Calculated properties

Compound & Space group & Functional & Remark & Result & measured \\
\hline
monoclinic Ta3VO10 & Cm, no. 8 & DFT (PBE) & doubtful & average electron effective mass 0.91 m_e & - \\
monoclinic MgZn3Se2Te2 & Pm, no. 6 & DFT-LDA & - & average electron effective mass 0.09 m_e & - \\
hexagonal close-packed Ni & - & DFT-LDA & - & mean atomic volume 10.1 Å3/atom & Ni (Fm-3m): volume = 10.94 Å³/atom (293 K, diffraction) \\
CuMnO2 & P4/mmm & DFT (PBEsol) & doubtful: it includes the strain energy of another functional's geometry & formation energy from the elements -1.03 eV/atom & - \\